## Hf3C2Sb (space group P63/mmc), +1.5% biaxial strain in the (0001) plane
BEEF-vdW results
volume per atom: 16.1 Å³ per atom

## ordered Rb0.25K1.75O (space group Imm2, orthorhombic)
PBEsol results
m_e*: 0.36 m_0

## Ca2MgSO6 (space group Fm-3m, cubic)
SevenNet-0 (machine-learned potential) results
volume per atom: 10.4 Å³ per atom

## FePd2Ni5 (space group I4/mmm, tetragonal), at 1.5 GPa
EAM (force field) results
volume per atom: 12.0 Å³ per atom

## Hf6ZrTiO2 (space group P4/mmm, tetragonal)
SevenNet-l3i5 (machine-learned potential) results
lowest zone-centre optic mode frequency (negative when imaginary): 47.49 cm⁻¹

## Rh2Pd3 (space group R-3m, rhombohedral)
PET-OMat-S (machine-learned potential) results
elastic stiffness constant C44: 53.92 GPa
ν (Hill average): 0.334
polycrystalline longitudinal sound velocity: 4.827 km s⁻¹
v_t (polycrystal): 2.410 km s⁻¹
Debye temperature from elastic wave velocities: 328.1 K

## PtNiSi2 (space group Pm, monoclinic), -0.8% biaxial strain in the (001) plane
r2SCAN results
maximum first-shell Ni–neighbour separation r_max: 2.842 Å
strain along the (001) plane normal: 0.794 %

## calcium orthogermanate (space group I4/mmm, tetragonal), at 16 GPa
rigid-ion Morse (force field) results
volume per atom: 10.8 Å³ per atom
experiment: Ca2GeO4 (Pnma) at ambient pressure: volume = 14.46 Å³/atom (295 K, diffraction)

## Ca2Ti2SnO8 (space group C2/m, monoclinic), -3% uniaxial strain along [001]
LDA results
remark: doubtful
harmonic mean of the directional hole effective masses: 2.436 m_0

## YLu5Ru4Ni2 (space group I4/mmm, tetragonal)
vdW-DF-cx results
average DOS within approximately ±0.4 eV of the Fermi level: 0.567 states/eV per atom

## SrPbTe2 (space group P4/mmm, tetragonal)
SG4 results
elastic stiffness constant C33: 104.9 GPa
elastic stiffness constant C44: 10.28 GPa
ν (Hill average): 0.276
polycrystalline longitudinal sound velocity: 3.228 km s⁻¹
v_t (polycrystal): 1.797 km s⁻¹
Debye temperature from elastic wave velocities: 182.7 K

## MgLa2CoAg (space group P4/mmm, tetragonal)
MACE-MPA-0 (machine-learned potential) results
lowest zone-centre optic mode frequency (negative when imaginary): 35.81 cm⁻¹

## Ta2Zn2C (space group R-3m, rhombohedral)
LDA results
average DOS within approximately ±0.2 eV of the Fermi level: 0.409 states/eV per atom

## WAs2 (space group C2/m), -1.2% biaxial strain in the (100) plane
PET-MAD-S 1.6 (machine-learned potential) results
strain energy E_s: 4.103 meV per atom
average in-plane stress (tensile positive): -3.125 GPa

## ordered CoSi0.5Ge0.5 (space group Cm, monoclinic), -1.6% uniaxial strain along [001]
r2SCAN results
volume per atom: 12.1 Å³ per atom

## LiZrNiIn (space group P4_222, tetragonal)
optB86b-vdW results
remark: doubtful: it includes the strain energy of another functional's geometry
energy relative to the F-43m ordering: 231.3 meV per atom

## Zr3Hf3GeSi2 (space group P-62m)
PET-OMat-S (machine-learned potential) results
volume per atom: 19.6 Å³ per atom

## Sn2Si4GeC (space group Pm, monoclinic), +3.38% shear strain between [001] and [010]
HSE06 results
computed band-gap energy: 0.00 eV

## carbon oxysulfide (space group R3m, rhombohedral)
GW (G0W0@HSE06) results
computed band-gap energy: 9.12 eV

## bismuth tantalate (space group I4_1/amd, tetragonal)
AM05 results
volume per atom: 15.8 Å³ per atom
experiment: BiTaO4 (Pnna): volume = 13.72 Å³/atom (diffraction)

## Sr3SnHf2O9 (space group P4/mmm, tetragonal), at 1.5 GPa
r2SCAN results
m_e*: 0.44 m_0

## Rb3NiO2 (space group P4_2/mnm, tetragonal), no spin
LDA results
remark: doubtful: it includes the strain energy of another functional's geometry
E − E(FM start): 164.0 meV per Ni atom

## Ta3PdAu2Zn6 (space group Cmmm)
r2SCAN results
bulk elastic modulus: 157 GPa

## ordered GeSe0.5Te0.5, two-dimensional (2D) nanosheet
LDA results
remark: doubtful
m_e*: 0.32 m_0

## Na2AgAuSe2 (space group P-6m2, hexagonal), on the lattice of Na2AgAuTe2
r2SCAN results
computed band-gap energy: 0.00 eV

## TaMoN (space group P4/nmm, tetragonal), at 6 GPa
PBEsol results
volume per atom: 11.9 Å³ per atom
experiment: TaMoN (P4/nmm) at ambient pressure: volume = 12.34 Å³/atom (diffraction)

## Ni2In3Bi (space group Fmm2, orthorhombic)
BEEF-vdW results
computed band-gap energy: 0.00 eV

## Nb2CoCu (space group I4/mmm, tetragonal)
PET-OMat-S (machine-learned potential) results
lowest zone-centre optic mode frequency (negative when imaginary): 111.8 cm⁻¹

## A15 niobium-germanium
HSE06 results
remark: doubtful: the average over energy may be far from the value at the Fermi level itself, and can even change the other way
average DOS within approximately ±0.2 eV of the Fermi level: 0.938 states/eV per atom

## WCu7 (space group Fm-3m, cubic), on the lattice of WCo7
BEEF-vdW results
computed band-gap energy: 0.00 eV

## SnHfMoS6 (space group P3m1), at 4 GPa
rVV10 results
volume per atom: 19.9 Å³ per atom

## Ti3Si (space group Fm-3m, cubic)
optB86b-vdW results
ΔE_f: -0.34 eV/atom